DFT results

Compound  Space group  Method  Remark  Result  measured
TaMo  Cmmm, #65  DFT (r2SCAN)  -  density 13.72 g/cm^3; average nearest-neighbor distance 2.730 Å; unit cell dimension a 3.202 Å; b 4.621 Å; lattice parameter c 13.58 Å; average nearest-neighbor distance at the 8-coordinate Ta site 2.825 Å  -
Pb₂Si₃C₅  P3m1, #156  DFT-PBE  -  density 6.838 g/cm^3; average nearest-neighbor distance 1.986 Å; unit cell dimension a 3.351 Å; lattice parameter c 13.96 Å; average nearest-neighbor distance at the 4-coordinate Pb site 2.198 Å  -
ZrNb2N3  P-3m1  DFT-PBE  -  density 7.939 g/cm^3; average nearest-neighbor distance 2.224 Å; unit cell dimension a 3.160 Å; lattice parameter c 7.716 Å; average nearest-neighbor distance at the 6-coordinate Zr site 2.264 Å  -
CoPdFe  I4mm  DFT-PBE  -  density 9.431 g/cm^3; average nearest-neighbor distance 2.478 Å; unit cell dimension a 2.895 Å; lattice parameter c 9.297 Å; average nearest-neighbor distance at the 12-coordinate Fe site 2.646 Å  -
lanthanum tantalate (LaTaO₄)  P4̄m2, #115  DFT-PBE  -  density 8.300 g/cm^3; average nearest-neighbor distance 2.171 Å; unit cell dimension a 3.643 Å; lattice parameter c 5.785 Å; average nearest-neighbor distance at the 4-coordinate La site 2.301 Å  -
copper scandium oxide (CuScO₂)  P4/mmm, #123  DFT-PBEsol  -  density 5.670 g/cm^3; average nearest-neighbor distance 2.028 Å; unit cell dimension a 3.826 Å; lattice parameter c 2.811 Å  -
ZrPtSe4  P-3m1  PBE+D3(BJ)  -  density 7.492 g/cm^3; average nearest-neighbor distance 2.602 Å; unit cell dimension a 3.729 Å; lattice parameter c 11.08 Å; average nearest-neighbor distance at the 6-coordinate Zr site 2.689 Å  -
InAl₂F₉  P4/mmm, #123  DFT-PBEsol  doubtful  density 3.363 g/cm^3; unit cell dimension a 3.852 Å; average nearest-neighbor distance at the 6-coordinate In site 1.988 Å  -
MnZn4  Im-3m  DFT-PBEsol  not the ground state  density 5.889 g/cm^3; average nearest-neighbor distance 2.438 Å; unit cell dimension a 5.630 Å; average nearest-neighbor distance at the 2-coordinate Zn site 2.438 Å  -
pyrite-type PtP2  Pa-3  DFT-PBE  -  density 8.985 g/cm^3; average nearest-neighbor distance 2.268 Å; unit cell dimension a 5.749 Å; average nearest-neighbor distance at the 4-coordinate P site 2.359 Å  density = 9.25 g/cm³ (pyrite), a = 5.69 Å (C2 (pyrite type), diffraction)
AgAuSn₈  C222, #21  DFT (r2SCAN)  -  density 8.127 g/cm^3; average nearest-neighbor distance 2.898 Å; unit cell dimension a 6.479 Å; b 12.15 Å; lattice parameter c 6.512 Å; average nearest-neighbor distance at the 8-coordinate Ag site 2.910 Å  -
VNiAu  Imm2, #44  DFT-PBEsol  -  density 12.80 g/cm^3; average nearest-neighbor distance 2.573 Å; unit cell dimension a 2.724 Å; b 3.610 Å; lattice parameter c 8.088 Å; average nearest-neighbor distance at the 12-coordinate Au site 2.672 Å  -
Ba₄Bi₃  I4̄3d, #220  DFT (LDA)  -  density 6.938 g/cm^3; average nearest-neighbor distance 3.497 Å; unit cell dimension a 10.40 Å; average nearest-neighbor distance at the 9-coordinate Ba site 3.727 Å  a = 10.55 Å (single crystal, single-crystal X-ray diffraction)
Co₂Fe₂Ni  I4mm, #107  DFT-PBE  -  density 8.504 g/cm^3; average nearest-neighbor distance 2.473 Å; unit cell dimension a 2.487 Å; lattice parameter c 18.20 Å; average nearest-neighbor distance at the 14-coordinate Co site 2.635 Å  -
K2NaGaCl6  Fm-3m  DFT-PBEsol  -  density 2.505 g/cm^3; average nearest-neighbor distance 2.632 Å; unit cell dimension a 10.06 Å  -
zirconium germanate (ZrGeO₄)  P4/nbm, #125  DFT-PBEsol  -  density 6.148 g/cm^3; average nearest-neighbor distance 1.861 Å; unit cell dimension a 5.117 Å; lattice parameter c 4.700 Å; average nearest-neighbor distance at the 4-coordinate Ge site 1.793 Å  -
WSbBr  P-6m2  rev-vdW-DF2  -  density 9.619 g/cm^3; average nearest-neighbor distance 2.751 Å; unit cell dimension a 3.219 Å; lattice parameter c 14.83 Å; average nearest-neighbor distance at the 3-coordinate Sb site 2.819 Å  -
BaEuSi4  P-3m1  DFT-PBE  -  density 4.808 g/cm^3; average nearest-neighbor distance 2.664 Å; unit cell dimension a 4.038 Å; lattice parameter c 9.825 Å; average nearest-neighbor distance at the 6-coordinate Eu site 3.056 Å  -
ordered Hf₀.₅Ti₀.₅SSe  C2, #5  DFT-PBEsol  -  density 4.524 g/cm^3; average nearest-neighbor distance 2.321 Å; unit cell dimension a 7.950 Å; b 10.36 Å; lattice parameter c 5.621 Å; angle β between the conventional lattice vectors a and c 134.7 deg  -
cotunnite-type stannous chloride  Pnma, #62  DFT-PBEsol  -  density 4.153 g/cm^3; average nearest-neighbor distance 2.699 Å; unit cell dimension a 7.647 Å; b 4.311 Å; lattice parameter c 9.198 Å; average nearest-neighbor distance at the 7-coordinate Sn site 2.928 Å  density = 3.95 g/cm³ (orthorhombic, 298 K), a = 7.793, b = 4.43, c = 9.207 Å (diffraction, on the paper's own axes)
SnZr₃S₂Se₆  Pm, #6  PBE+D3(BJ)  -  density 5.325 g/cm^3; average nearest-neighbor distance 2.621 Å; unit cell dimension a 6.520 Å; b 3.716 Å; lattice parameter c 11.97 Å; angle β between the conventional lattice vectors a and c 90.11 deg  -
manganese telluride (MnTe)  Fm3̄m, #225  DFT-PBEsol  not the ground state  density 6.955 g/cm^3; average nearest-neighbor distance 2.793 Å; unit cell dimension a 5.586 Å; average nearest-neighbor distance at the 6-coordinate Mn site 2.793 Å  MnTe (hexagonal, P63/mmc): density = 6 g/cm³ (298 K)
ordered Ba₀.₅Ca₀.₅Pd₂Sb₂  I4/mmm, #139  DFT (r2SCAN)  -  density 7.395 g/cm^3; average nearest-neighbor distance 2.869 Å; unit cell dimension a 6.332 Å; lattice parameter c 12.21 Å; average nearest-neighbor distance at the 6-coordinate Sb site 2.822 Å  -
Hf2P2S  P-3m1  DFT-PBEsol  -  density 8.495 g/cm^3; average nearest-neighbor distance 2.571 Å; unit cell dimension a 3.754 Å; lattice parameter c 7.224 Å; average nearest-neighbor distance at the 4-coordinate P site 2.536 Å  -